Simulation summary

Crystal & Symmetry & Case & Theory & Result & measured \\
\hline
WMoSe2Te2 & No. 156 & - & rev-vdW-DF2 & a 3.418 Å; lattice parameter c 13.53 Å; mass density 8.406 g/cc; average nearest-neighbor distance 2.613 Å & - \\
Ni2CuSn & No. 187 & - & DFT-PBEsol & electronic DOS in a window of about ±0.2 eV centered on the Fermi energy 0.558 states/eV per atom & - \\
Be3CdO4 & No. 121 & - & r²SCAN+rVV10 & electron band mass 0.39 m_e & - \\
BaBiO2Cl & No. 63 & in the PbBiO2Cl lattice & PBE0@PBE & calculated band gap 5.30 eV & unstrained BaBiO2Cl (Cmcm): band gap = 3.71 eV (powder, UV-vis diffuse reflectance) \\